Simulation summary

When Cs2HgSiO4 (C2) is calculated with r²SCAN+rVV10, the atomic volume is 18.4 Å³/atom.
We ran PBE on MgZrN2 (R-3m) and found that its K0 is 177 GPa.
When kesterite Cu2ZnGeSe4 is calculated with HSE06, the theoretical Eg (direct) is 1.09 eV. In experiments on Cu2ZnGeSe4 (I-4), the band gap is 1.38 eV (powder, diffuse reflectance).
When Li2Si2O5 (P2/c) is calculated with r²SCAN, the atomic volume is 11.6 Å³/atom. As measured, Li2Si2O5 (Ccc2) has a volume of 11.23 Å³/atom (293 K, diffraction).
When ZrTiAl (P6_3/mmc) is calculated with r²SCAN, the total magnetic moment per atom is 0.00 μ_B/atom.
When LiMn4Sb3 (I-4m2) is calculated with r²SCAN+rVV10, the formation energy is -0.21 eV per atom.
We ran r²SCAN on Ce2SbO2 (I4/mmm) and found that its ρ is 7.00 g/cm^3, its decomposition energy ΔEd (compound minus competing phases) is 7 meV atom⁻¹, its cohesive energy (E_coh) is 6.15 eV per atom and its DOS(EF) is 1.56 per eV per atom.
When RbCoCrF6 (F-43m) is calculated with r²SCAN, the maximum local moment m_max is 2.62 Bohr magnetons, the magnetisation μ0M is 0.56 T and the FM stabilisation energy against the most favourable competing order is 15 meV per magnetic atom.
We ran r²SCAN on K2(AsF6)F (Cmcm) and found that its ρ is 2.75 g/cm^3, its decomposition energy ΔEd (compound minus competing phases) is 89 meV atom⁻¹ and its cohesive energy (E_coh) is 3.68 eV per atom.
We ran PBE on RbCr2BrCl4 (P4/mmm) and found that its maximum local moment m_max is 2.91 Bohr magnetons, its magnetisation μ0M is 0.00 T and its FM stabilisation energy against the most favourable competing order is -333.2 meV per magnetic atom.
When MnBr3 (P-1) is calculated with r²SCAN+rVV10, the total magnetic moment per atom is 0.00 μ_B/atom.
We ran r²SCAN+rVV10 on Ni3Sb2S2 (R-3m) and found that its atomic volume is 16.5 Å³/atom.
When LiTiVO4 (C2/m) is calculated with r²SCAN+U, the ρ is 3.69 g/cm^3 and the decomposition energy ΔEd (compound minus competing phases) is 61 meV atom⁻¹.
When Rb2CuP3S9 (P1) is calculated with r²SCAN, the ρ is 2.41 g/cm^3, the decomposition energy ΔEd (compound minus competing phases) is 34 meV atom⁻¹ and the cohesive energy (E_coh) is 3.44 eV per atom.
When Mo5Ge3 (I4/mcm) is calculated with r²SCAN, the formation energy is -0.10 eV per atom.
We ran r²SCAN+rVV10 on Rb(HF)F·H2O (Cc) and found that its formation energy is -1.84 eV per atom.
We ran HSE06 on Ag2ScAlSe4 (I-4) and found that its theoretical energy band gap is 2.81 eV.
We ran r²SCAN on a (10-12) slab of RuB (P6_3/mmc) and found that its E_surf is 2.66 J m-2.
We ran HSE06+D3 on Mg2Al2Te2Se3 (P-3m1) and found that its total magnetic moment per atom is 0.00 μ_B/atom.
When Rb2(OH)2·H2O (P4_2cm) is calculated with r²SCAN+rVV10, the ρ is 2.54 g/cm^3 and the cohesive energy (E_coh) is 3.46 eV per atom.
We ran optB86b-vdW on OH2BrCl3 (Cm) and found that its formation energy is -0.51 eV per atom.
We ran r²SCAN on YZr2B5H (R-3m) and found that its ρ is 5.66 g/cm^3, its cohesive energy (E_coh) is 6.31 eV per atom and its DOS(EF) is 0.195 per eV per atom.
We ran r²SCAN on CaPtIn4 (Cmcm) and found that its atomic volume is 23.6 Å³/atom.
We ran PBE on Ta3Ir2B6 (Amm2) (spin-paired calculation) and found that its formation energy is -0.56 eV per atom.
When RbCdCl3 (Pnma) is calculated with HSE06, the theoretical Eg (direct) is 5.24 eV.
When KCuO (I4/mmm) is calculated with r²SCAN+rVV10, the ρ is 3.43 g/cm^3, the decomposition energy ΔEd (compound minus competing phases) is -59 meV atom⁻¹ and the cohesive energy (E_coh) is 3.73 eV per atom. As measured, KCuO (KAgO type, I-4m2) has a density of 3.32 g/cm³ (X-ray density).
We ran r²SCAN on CsCr3S3 (P6_3/m) and found that its total magnetic moment per atom is 0.00 μ_B/atom.
When Y3Mn2Si3 (Cmcm) is calculated with r²SCAN, the total magnetic moment per atom is 0.00 μ_B/atom.
We ran HSE06 on RbMgBr3 (P4/mbm) and found that its theoretical Eg (direct) is 4.41 eV.
We ran r²SCAN on KPdCl3 (Pnma) and found that its atomic volume is 23.7 Å³/atom.
When RbGd2CuO5 (P4/mbm) is calculated with PBE, the ρ is 7.15 g/cm^3 and the cohesive energy (E_coh) is 5.30 eV per atom.
We ran HSE06 on CsRbPt (F-43m) and found that its theoretical Eg (direct) is 2.26 eV.